Simulation summary

monoclinic HgK2Cl4 (space group C2/m) by MS1 -> V/N 31 Å3/atom; vs observed: HgK2Cl4 (Pnma): volume = 30.60 Å³/atom (diffraction)
orthorhombic chromium monoboride, +1.5% shear strain between [001] and [100] by rev-vdW-DF2 -> DOS near E_F (about ±0.2 eV) 0.676 states/eV per atom, average Fermi velocity 3.336 10⁵ m/s